Calculated properties

| crystal | space group | method | formation energy [eV/atom] | experiment |
|---|---|---|---|---|
| NaTaO2 | P-6m2 | HSE06 hybrid DFT | -2.28 | - |
| KTl2ScF6 | I4/m | r2SCAN meta-GGA | -3.10 | - |
| NiB | I41/amd | r2SCAN meta-GGA | -0.23 | NiB (Cmcm): formation enthalpy -46 kJ/mol (quoted from thermochemical reference data) |
| SrMg2Bi2 | P-3m1 | r2SCAN+rVV10 | -0.75 | - |